At the r2SCAN level, WO3 in R3c, #161 shows a V/N of 13 Å3/atom. In the lab, WO3 (P21/c) shows a volume of 13.24 Å³/atom (diffraction). At the r²SCAN+rVV10 level, Nb2Au3Cd2 in I4/mmm, #139 shows a V/N of 18 Å3/atom. According to r2SCAN, SrB2Se2S2 in Cc, #9 has a V/N of 24 Å3/atom. At the r2SCAN level, LaYAg2 in Fm-3m, #225 shows a V/N of 26 Å3/atom. At the r2SCAN level, LaRhP in I4_1md, #109 shows a V/N of 21 Å3/atom. At the r²SCAN+rVV10 level, YSnAs2 in R-3m shows a V/N of 24 Å3/atom. According to r²SCAN+rVV10, PdBi2 in Fm-3m, #225 has a V/N of 26 Å3/atom. Experiment gives PdBi2 (I4/mmm) a volume of 24.46 Å³/atom (diffraction). According to r2SCAN, Sc2CoSi in Fm-3m, #225 has a V/N of 17 Å3/atom. According to r²SCAN+rVV10, NiGe2Se4 in P2/m, #10 has a V/N of 24 Å3/atom. According to rev-vdW-DF2, Mg3In2As4 in P-42m, #111 has a V/N of 26 Å3/atom. At the r2SCAN level, Ba2LaAg5S6 in C2/m shows a V/N of 24 Å3/atom. As measured, it has a volume of 23.47 Å³/atom (diffraction). At the r2SCAN level, Cs2HfCl6 in P-3m1, #164 shows a V/N of 32 Å3/atom.